DFT results

HSE06 run on Mo3Sb7 (Im-3m) finished: volume = 21.7 A^3/atom
HSE06+D3 run on copper(I) chromite (R3̄m) finished: volume = 10.7 A^3/atom [experiment: volume 10.91 Å³/atom (diffraction)]